Calculated properties

B3LYP predicts that γ-Ag2WO4 has a length of lattice vector a of 9.552 Å. Measurements on it find a = 9.35 Å (powder).
r²SCAN gives chalcopyrite CdGeAs2 (I-42d) a volume of 25.3 Å³ per atom.
HSE gives Y3Fe5O12 (Ia-3d) (on the r2SCAN+rVV10 structure) (remark: on the structure from r²SCAN+rVV10) an ion-clamped dielectric constant of 4.61. As measured, it has an electronic permittivity of 5 (garnet, approximate value).
SCAN predicts that Heusler Ru2TiSn has a volume of 15.1 Å³ per atom.
RPBE gives rock-salt BaO (Fm-3m) a volume of 22.4 Å³ per atom.
optB86b-vdW predicts that cubic BaZrO3 (Pm-3m) has a length of lattice vector a of 4.202 Å. As measured, it has a = 4.193 Å (cubic perovskite).
MS2 gives hcp Ho (P63/mmc) (remark: 4f moments left out) a spin moment of holmium of 0.00 Bohr magnetons. In experiments on Ho (P63/mmc), the ordered moment is 9.5 μB (hexagonal, for Ho, neutron diffraction).
r2SCAN0 gives Eu2O2(SO4) (C2/c) a net magnetization of 1.33 Bohr magnetons per atom.
HSEsol predicts that Cs2AgBiBr6 (Fm-3m) has a calculated min. direct gap of 3.14 eV. Experiment gives Cs2AgBiBr6 (Fm-3m) a smallest direct gap of 2.5 eV (film, optical absorption).
r2SCAN+D3 predicts that bismuthinite (Bi2S3) has a volume of 25.1 Å³ per atom. Experiment gives it a volume of 24.91 Å³/atom (diffraction).
GGA-PBEsol gives trigonal SbI3 a formation energy from the elements of -0.34 eV per atom. When it is measured, the formation enthalpy is -100.4 kJ/mol (hexagonal, 298 K).
G0W0 and the Bethe-Salpeter equation, for the lowest exciton, which may be dark or indirect gives scheelite SrWO4 (I41/a) (on the r2SCAN structure) a calculated optical bandgap of 5.20 eV.